Q: What does OFR2 give for ZnCdCl4 [P2221, #17]?
A: The conduction-band effective mass is 0.49 m0.

Q: What does LDA give for Zr2AlB6 [R-3m, #166]?
A: The average DOS within approximately ±0.4 eV of the Fermi level is 0.162 states/eV per atom and the mixing enthalpy with respect to P6/mmm ZrB2 and P6/mmm AlB2 is 59.21 meV per atom.

Task: estimate the rVV10 result for W2TiMoSe8 [P3m1, #156].
Answer: Hill-averaged shear modulus G_H 27.49 GPa, Young's modulus (Voigt–Reuss–Hill average) 69.28 GPa, C11 152.9 GPa, C12 42.07 GPa, C13 13.74 GPa and C33 54.01 GPa

Task: estimate the vdW-DF3-opt2 result for ZnSe [P42/mnm, #136].
Answer: mean atomic volume 24.0 A^3/atom
As measured, ZnSe (F-43m) has a volume of 22.55 Å³/atom (diffraction).

Q: What does MACE-MPA-0 (machine-learned potential) give for BaSrLaNbO6 [Cm, #8] (remark: doubtful: the cell and its end members may not have kept one structure)?
A: The mixing enthalpy with respect to C2/m Ba2LaNbO6 and C2/m Sr2LaNbO6 is 5.831 meV per atom.

Task: estimate the PBEsol result for MnGaSi [I4/mmm, #139] (biaxial ε_∥ = -2%, (001) plane).
Answer: mean atomic volume 12.8 A^3/atom

Task: estimate the MACE-MPA-0 (machine-learned potential) result for Zr2Zn2Ag2InAl [P-4m2, #115].
Answer: ΔH_f -0.12 eV/atom

Task: estimate the PBEsol result for Fe2CuAl3 [P4/mmm, #123] (uniaxial [110] strain of -0.75%).
Answer: magnetic moment per atom 0.06 μ_B/atom